DFT results

According to PBEsol, Ni3PtAg5 (Imm2, orthorhombic) (opposite spins on successive (100) layers) (remark: doubtful: a label or description may not fit the structure that was computed) has a lattice parameter a of 3.833 Å, a cell parameter along the b axis of 8.243 Å, a lattice parameter c of 8.218 Å, a crystallographic density D_x of 11.65 g/cc and a mean distance to the closest neighbouring atom of 2.577 Å. According to WC, Sc2MoO6 (I-42m, tetragonal) (remark: without LO-TO splitting) has a highest optical phonon frequency at Γ of 958 cm-1. According to r2SCAN, CrV3C2N2 (P-6m2) has a net magnetic moment μ of 0.37 μ_B/atom. At the PBEsol level, Ag4CuIn3 (P2/m, monoclinic) shows a density of states within about 0.2 eV of the Fermi energy of 0.264 states/eV per atom. At the HSE06 level, W4ReMo3Sn4 (Amm2, orthorhombic) ((100)-plane biaxial strain: +1.5%) shows a density of states within about 0.4 eV of the Fermi energy of 0.321 states/eV per atom, a strain energy of 9.010 meV/atom and a half-trace of the in-plane stress tensor (compression negative) of 5.045 GPa. At the PBEsol level, BiVF6 (Fm-3m, cubic) (remark: doubtful: the average over energy may be far from the value at the Fermi level itself, and can even change the other way) shows a density of states within about 0.2 eV of the Fermi energy of 0.998 states/eV per atom. At the MS-PBEl level, Ti2SnS4Te2 (Cm) shows a density of states within about 0.2 eV of the Fermi energy of 0.238 states/eV per atom. At the PET-OMAD-S (machine-learned potential) level, Rb3KIn4P4H4 (R3m, rhombohedral) shows a ΔE_f of -0.30 eV per atom. At the PET-OMAD-S (machine-learned potential) level, In3GaP3Sb (Cm, monoclinic) ([010] axis strained uniaxially by +3%) shows a strain energy of 4.590 meV/atom and a uniaxial stress (tension positive) of 1.909 GPa. At the MACE-MPA-0 (machine-learned potential) level, TaHf2Cr4Mo (Pmmm, orthorhombic) shows a bulk elastic modulus of 148 GPa. According to AM05, ScMnGe (Pnma, orthorhombic) (remark: not the ground state) has a net magnetic moment μ of 0.66 μ_B/atom. According to SevenNet-l3i5 (machine-learned potential), CrMoCN (P3m1, trigonal) ((0001)-plane biaxial strain: +2%) has a strain energy of 14.04 meV/atom and a half-trace of the in-plane stress tensor (compression negative) of 11.09 GPa. According to r2SCAN+rVV10, LiScRhSb (F-43m, cubic) has a directionally averaged hole effective mass (harmonic mean) of 0.333 m_e. At the PBEsol level, ScAs (scandium arsenide) (P63/mmc, hexagonal) shows a density of states within about 0.2 eV of the Fermi energy of 0.190 states/eV per atom, an avg. Fermi velocity v_F of 4.992 10⁵ m/s, a G_H of 57.88 GPa, a Hill-averaged Young's modulus of 143.3 GPa, an elastic stiffness coefficient c11 of 144.1 GPa and an elastic stiffness coefficient c12 of 57.37 GPa. At the r2SCAN level, BaLaPSe (R3m) shows a ΔE_f of -2.02 eV per atom. At the optB88-vdW level, NbWMoSe6 (Cm, monoclinic) shows a calculated electronic band gap of 0.00 eV. According to r2SCAN, MnSn2 (manganese distannide) (P4/mmm, tetragonal) (remark: not the ground state) has a net magnetic moment μ of 1.30 μ_B/atom. At the MACE-MPA-0 (machine-learned potential) level, LaMnAl (Imma, orthorhombic) shows a bulk elastic modulus of 69 GPa. According to HSE06, CdAl4SbAs3Se (Pm, monoclinic) has a minimum first-shell coordination distance d_min of Cd of 2.597 Å and a maximum first-shell bond length around cadmium of 2.746 Å. At the GW (G0W0@HSE06) level, ZrAs2O6F2 (P-3m1, trigonal) ([0001] axis strained uniaxially by +2.4%) shows a calculated direct band gap of 7.478 eV. At the r2SCAN+D3(BJ) level, O (oxygen) (P42/mnm, tetragonal) (pressure: 4.5 GPa) (remark: doubtful: two programs disagree under rVV10) shows a V/N of 12.8 Å³ per atom. At the AM05 level, rocksalt potassium fluoride shows a V/N of 19.5 Å³ per atom. In experiments on KF (Fm-3m), the volume is 19.11 Å³/atom (diffraction). At the SevenNet-l3i5 (machine-learned potential) level, Mg4SSeTe2 (P-4m2, tetragonal) shows a ΔE_f of -1.08 eV per atom. According to PBEsol, AuIn (P21/m, monoclinic) (remark: doubtful: it relaxed to a cell whose proportions differ from the given one's by over 8%) has a ΔE_f of -0.22 eV per atom. As measured, AuIn (phase not stated) has a formation enthalpy of -10.8 kcal/mol (298.15 K). According to PET-OMat-S+D3(BJ) (machine-learned potential), MgTe (Fm-3m) has a V/N of 25.4 Å³ per atom. In experiments on MgTe (P63mc), the volume is 33.00 Å³/atom (diffraction). At the rev-vdW-DF2+SOC level, VSe2 (vanadium diselenide) (P63mc, hexagonal) shows a density of states within about 0.4 eV of the Fermi energy of 0.531 states/eV per atom, a largest local spin magnetic moment μ_spin of 0.813 Bohr magnetons and a largest absolute orbital contribution to an atom's magnetic moment of 0.003 Bohr magnetons. At the r2SCAN level, LaBiS (P4/nmm, tetragonal) (remark: doubtful: the k-mesh, or the interpolation on it, may be too coarse) shows a density of states within about 0.2 eV of the Fermi energy of 0.066 states/eV per atom. According to r2SCAN+rVV10, Ti4TaAl5 (P4/mmm, tetragonal) (+1.6% equibiaxial strain in (001), other strain components zero) has a density of states within about 0.2 eV of the Fermi energy of 0.741 states/eV per atom. According to LDA, FeSi (iron monosilicide) (P63/mmc, hexagonal) (initialized in the NiAs-type phase) (remark: doubtful) has a V/N of 10.8 Å³ per atom. According to r2SCAN, BaOsGeO6 (P-31c, trigonal) has a V/N of 14.5 Å³ per atom. According to TM, BaRhF6 (barium hexafluororhodate(IV)) (R-3m, rhombohedral) has a net magnetic moment μ of 0.12 μ_B/atom. At the r2SCAN level, HfSiO4 (hafnium silicate) (Cmmm, orthorhombic) shows a directionally averaged hole effective mass (harmonic mean) of 1.656 m_e.